1. intermetallic BaMg<sub>2</sub>Ag<sub>2</sub>Ga<sub>2</sub> [R-3m, no. 166]: r2SCAN cell volume per atom 23 Å3/atom
2. CdS (cadmium sulfide) [P4<sub>2</sub>/mnm, no. 136]: r2SCAN cell volume per atom 27 Å3/atom [measured: CdS (F-43m): volume 24.81 Å³/atom (diffraction)]
3. DyCo2Ge2 [I4/mmm]: PET-OMat-S (machine-learned potential) cell volume per atom 16 Å3/atom
4. Ti6MoWFe4 [I4/mmm]: MACE-MPA-0 (machine-learned potential) cell volume per atom 14 Å3/atom